Calculated properties

cesium iodide, thin film exposing the (001) face, about 12 Å thick, with rubidium in place of the outermost cesium by PBE+D3 -> ionization energy 5.55 eV
hexagonal molybdenum ditelluride by HSE06@PBE -> calculated largest gap near EF 1.096 eV, calculated electronic gap between occupied and empty levels 1.096 eV [experimental value: band gap = 1.0 eV (2H, indirect, bulk)]
ordered Cd0.5Hg0.5S(11-20) (No. 156), 4.2 Å thick film by PW91 (remark: doubtful: it includes the strain energy of another functional's geometry) -> surface energy per unit area 0.19 J/m²
rhombohedral antimony triiodide (No. 148) by PBE+D3(BJ) -> CBM effective mass 0.50 m0
Hf2ZrC3 (P2/m) by DFT (PBEsol) -> avg. distance from C to its 6 NNs 2.314 Å
MnMoO4 (P2/c), (001) surface, 4.7 Å film by DFT (PBE) (remark: not the ground state) -> EA 4.97 eV
ordered Sn0.5Ge0.5 (No. 216), B dopant on a Sn site (B_Sn), 1/16 substitution by DFT (PBEsol) -> substitution energy 1.17 eV
strontium titanium oxide (No. 160), vanadium dopant on a Ti site, with 14.3% vanadium by DFT (PBEsol) -> unit-cell edge length a 5.490 Å, lattice parameter c 6.726 Å, average nearest-neighbor distance at the 6-coordinate dopant site 1.906 Å, change in average atomic volume -1.010 %
TaGaAs (No. 5) by MACE-MPA-0 (machine-learned potential) -> arithmetic mean of the Voigt and Reuss shear moduli 82.14 GPa, modulus of elasticity (Hill average) 216.8 GPa
titania(10-11) (No. 152), 3.9 Å thick film by r2SCAN meta-GGA -> EA 4.68 eV [experimental value: TiO2 (phase not stated): electron affinity = 4.2 eV (approximate, solar cell photoanode)]
ordered Ba0.5Sr0.5(010) (No. 65), 10.1 Å thick film by DFT (PBE) -> work function φ 2.54 eV
ordered Ge0.5Si0.5O2 (No. 65), Al dopant on a Ge site (Al_Ge), 1/4 substitution by DFT (PBEsol) -> unit-cell edge length a 6.042 Å, lattice constant b 6.146 Å, lattice parameter c 2.775 Å, average nearest-neighbor distance at the 6-coordinate dopant site 1.880 Å, change in average atomic volume -0.401 %
antimony(III) selenide (No. 62), atomically thin sheet, 2L by DFT-LDA -> ionization energy 5.20 eV [experimental value: Sb2Se3 (orthorhombic, Pbnm setting, Pnma): ionisation energy = 5.13 eV ((100) face, XPS valence band edge and secondary electron cut-off)]
ScAlN2 (P3m1), (11-20) surface, 6.7 Å film by WC (remark: doubtful: it includes the strain energy of another functional's geometry) -> surface energy per unit area 1.70 J/m²
NiAs-type nickel bismuthide (No. 194) by SevenNet-l3i5 (machine-learned potential) -> volume 19.8 Å³ per atom
Hf2ZrNbN4 (No. 65), F dopant on a N site (F_N) (next to 4 Hf, 1 Nb and 1 Zr), 1/16 substitution by DFT (PBEsol) -> electronic DOS in a window of about ±0.4 eV centered on the Fermi energy 0.349 states/eV per atom